At the PBEsol+SOC level, tetragonal ordered PtCd0.5Zn0.5 [P4/mmm, No. 123] shows an average volume per atom of 15 Å³ per atom. When it is measured, the volume is 15.22 Å³/atom (diffraction).

At the DFT (PBEsol) level, trigonal Zn2CaP2 [P-3m1, No. 164] ((0001) in-plane biaxial strain of +3%) (remark: without LO-TO splitting) shows a highest optical phonon frequency at Γ of 289 cm^-1.

According to DFT (PBEsol), tetragonal Co8W [I4/mmm, No. 139] has a speed of sound (shear waves, polycrystal) of 3.346 km/s and a Θ_D (elastic) of 503.2 K.

According to DFT-LDA, hexagonal IrNaTe2 [P63/mmc, No. 194] ((0001) in-plane biaxial strain of -1.5%) has an average volume per atom of 25 Å³ per atom.

According to DFT (PBEsol), tetragonal AuRaSF [P4/nmm, No. 129] (remark: without LO-TO splitting) has a highest optical phonon frequency at Γ of 268 cm^-1.

At the DFT (r2SCAN) level, monoclinic V4C3 [C2/m, No. 12] shows a DOS within ~0.2 eV of E_F of 0.553 states/eV per atom.

At the DFT (PBEsol) level, monoclinic HfRbCsCl2I4 [Cm, No. 8] shows a ΔE_f of -1.6 eV per atom.

According to HSE06+D3(BJ), monoclinic IO2F [Cc, No. 9] (remark: doubtful: it relaxed to a cell whose proportions differ from the given one's by over 8%) has a computed VBM–CBM gap of 4.5 eV.